Simulation summary

| Compound | Symmetry | Case | Method | Remark | Result | expt. |
|---|---|---|---|---|---|---|
| PtCuRu2O8 | Immm, #71 | biaxially strained by -1.5% in the (100) plane, cell otherwise fixed | PET-OMat-S (machine-learned potential) | - | strain energy per atom 6.693 meV per atom; average in-plane normal stress (+ tensile, − compressive) -6.924 GPa | - |
| CeMg2Si2-type Pd2BaAs2 | - | - | HSE | - | computed energy band gap 0.0 eV | band gap = 0 eV (a metal, no gap) |
| CaPt3Cu2 | P6/mmm | on the lattice of BaPt3Cu2 | HSE | doubtful | density of states within about 0.2 eV of the Fermi energy 0.268 states/eV per atom | - |
| Mo2Nb | Fmmm, #69 | - | LDA | - | volume 16 A^3/atom | - |
| Al2Cu2Pt | P3m1, #156 | - | PET-MAD-S 1.6 (machine-learned potential) | - | volume 15 A^3/atom | - |
| Zn4BeSe2Te3 | Cm, #8 | at p = 2 GPa | r²SCAN | - | volume 24 A^3/atom | - |
| Zn4Mg2S5Se | P3m1, #156 | - | LDA | - | electron effective mass 0.16 m0 | - |
| PbCuY3S7 | P63, #173 | - | GGA-PBEsol | - | stiffness matrix element C13 48.36 GPa; stiffness matrix element C33 63.21 GPa; stiffness matrix element C44 29.86 GPa; ν (Hill average) 0.304; isotropic aggregate VP 4.416 km s⁻¹; aggregate shear-wave velocity VS 2.342 km s⁻¹ | - |
| NiLi5 | P-62m, #189 | - | GGA-PBEsol | without LO-TO splitting | top zone-centre optical mode 436 1/cm | - |
| AuSr2Sb | Amm2, #38 | - | PET-OMAD-S (machine-learned potential) | - | Debye temperature derived from elastic moduli 187.9 K | - |
| SnCl3 | C2/m | at 8 GPa | rVV10 | doubtful: the cells may differ in a second way, such as a distortion that only some of them made, so their differences needn't come from the stated change | lowest q = 0 optical phonon frequency ν_opt (minus sign if imaginary) -43.04 1/cm | - |
| CsRb3AuBr3 | Amm2 | - | PET-OMat-S (machine-learned potential) | - | K0 11 GPa | - |
| Hg2CdTeSSe | P21, #4 | - | PET-OMAD-S (machine-learned potential) | - | E_form -0.3 eV per atom | - |
| TiCsO6Cl | P312, #149 | biaxially strained by +2.4% in the (0001) plane, cell otherwise fixed | r²SCAN | - | computed direct band gap 1.674 eV | - |
| NaCl-type RaSe | - | - | r²SCAN | without LO-TO splitting | top zone-centre optical mode 94 1/cm | - |
| Cd2HgS2Se | R3m, #160 | - | PET-OMAD-S (machine-learned potential) | - | volume 26 A^3/atom | - |
| Bi2S2Se | R3m, #160 | - | LDA | - | E_form -0.4 eV per atom | - |
| HgNa2SiS4 | I-42m, #121 | -1.5% [110] uniaxial strain | PET-OMAD-S (machine-learned potential) | without LO-TO splitting | top zone-centre optical mode 530 1/cm | - |
| MnGe4S2Se3 | R3m, #160 | - | HSE | not the ground state | computed energy band gap 0.9 eV | - |
| In3Sc4N7 | R3m, #160 | - | r2SCAN+SOC | - | electron effective mass 0.58 m0 | - |
| GaCu3Y2 | Cm, #8 | - | GGA-PBEsol | - | E_form -0.4 eV per atom | - |
| cubic BaF2 | Fm-3m, #225 | starting from the CaF2 prototype | LDA | - | computed energy band gap 6.7 eV | band gap = 10.59 eV (fluorite, low temperature) |
| LaN2 | I4/mmm, #139 | - | HSE | - | E_form -0.7 eV per atom | - |
| Al3Ti | Pmmm, #47 | - | r²SCAN | - | density 3.337 g/cm³; ⟨dNN⟩ 2.719 Å; cell parameter a 2.960 Å; unit-cell parameter b 3.933 Å; c lattice constant 5.507 Å; mean distance d_avg of the 12 nearest atoms from the Ti site 2.821 Å | Al3Ti (I4/mmm): density = 3.4 g/cm³ |